Simulation summary

- ordered Cs₁.₅Rb₀.₅AuAs (space group Pm, no. 6), in the Cs₃RbAu₂Sb₂ lattice: vdW-DF-cx calculated direct gap Eg,dir 0.526 eV
- ordered ZnS₀.₈Se₀.₂ (space group I4̄, no. 82): DFT (r2SCAN) mean atomic volume 20.2 Å³/atom
- NbTiZrN₃ (space group P312, no. 149): DFT-PBEsol mean atomic volume 10.8 Å³/atom
- InSc₂S (space group R3m, no. 160): hybrid DFT (HSE06) min. optical phonon freq. at Γ (imag. as negative) 87.16 cm^-1
- ThLiNSe (space group R3̄m, no. 166): DFT-PBEsol calculated direct gap Eg,dir 1.913 eV
- AuKSe₂ (space group P4/mbm, no. 127), under biaxial strain of -3% in the (100) plane: DFT-PBEsol (remark: doubtful) ε(0) 10.7
- TaAs₂ (space group P6₂22, no. 180), at 10 GPa: DFT (r2SCAN) min. optical phonon freq. at Γ (imag. as negative) 79.39 cm^-1
- GaAs (space group P6₃/mmc, no. 194): PET-OMAD-S (machine-learned potential) mean atomic volume 19.0 Å³/atom [observed: GaAs (F-43m): volume 22.59 Å³/atom (diffraction)]
- ordered BeGeP₁.₅As₀.₅ (space group C2, no. 5): WC calculated band gap 0.76 eV
- ZrHf₂Te₄SSe (space group Cm, no. 8): r2SCAN+D3(BJ)-ATM mean atomic volume 29.1 Å³/atom
- InZrSc₂ (space group P4/mmm, no. 123): HISS mean atomic volume 23.2 Å³/atom
- HfTiCu4In2 (space group P4/mmm): DFT-PBEsol (remark: without LO-TO splitting) highest-frequency Γ mode without LO–TO splitting 232 cm^-1